First-principles data

Q: What does PBE give for trigonal YScAlN3 (space group P3m1, No. 156)?
A: The bulk modulus is 190 GPa.

Q: What does LDA give for InBi (space group P63/mmc)?
A: The bulk modulus is 53 GPa.

Task: estimate the PET-OMAD-S (machine-learned potential) result for Ba2CaWO6 (space group I4/m).
Answer: bulk modulus 117 GPa

Task: estimate the MACE-MPA-0 (machine-learned potential) result for tetragonal Cs3CuF5 (space group P4/mbm, No. 127).
Answer: bulk modulus 20 GPa

Task: estimate the PBEsol result for BeTe (space group F-43m).
Answer: bulk modulus 60 GPa
As measured, BeTe (F-43m) has a bulk modulus of 66.8 GPa (zinc blende (B3), powder, 300 K).

Task: estimate the SevenNet-0 (machine-learned potential) result for tetragonal NbWRh3Co3 (space group P-4m2, No. 115).
Answer: bulk modulus 212 GPa

Q: What does r2SCAN give for YSc2GaN4 (space group R-3m)?
A: The bulk modulus is 200 GPa.

Q: What does PET-OMAD-S (machine-learned potential) give for wurtzite AlP (space group P63mc)?
A: The bulk modulus is 82 GPa.
Experimentally, AlP (F-43m) has a bulk modulus of 95 GPa.

Task: estimate the SevenNet-l3i5 (machine-learned potential) result for hexagonal Al3P3N8 (space group P-6, No. 174).
Answer: bulk modulus 190 GPa

Q: What does MACE-MPA-0 (machine-learned potential) give for Ba2PbTiO6 (space group Fm-3m)?
A: The bulk modulus is 131 GPa.

Task: estimate the r2SCAN result for Fe (space group Fm-3m) (remark: doubtful).
Answer: bulk modulus 315 GPa
In experiments on Fe (bcc, Im-3m), the bulk modulus is 160 GPa.

Q: What does PET-OMat-S (machine-learned potential) give for CdNiTe2 (space group R-3m)?
A: The bulk modulus is 56 GPa.

Task: estimate the PBEsol result for trigonal ordered In0.5Ga0.5As (space group P3m1, No. 156).
Answer: bulk modulus 60 GPa

Task: estimate the PBEsol result for CsCl-type CoAl.
Answer: bulk modulus 195 GPa
Experiment gives it a bulk modulus of 162 GPa.

Task: estimate the PET-MAD-S 1.6 (machine-learned potential) result for monoclinic ScAlGaN3 (space group C2/c, No. 15).
Answer: bulk modulus 229 GPa

Task: estimate the r2SCAN result for cubic PbHfO3 (space group Pm-3m, No. 221).
Answer: bulk modulus 179 GPa
Measurements on PbHfO3 (orthorhombic perovskite, Pbam) find a bulk modulus of 142 GPa.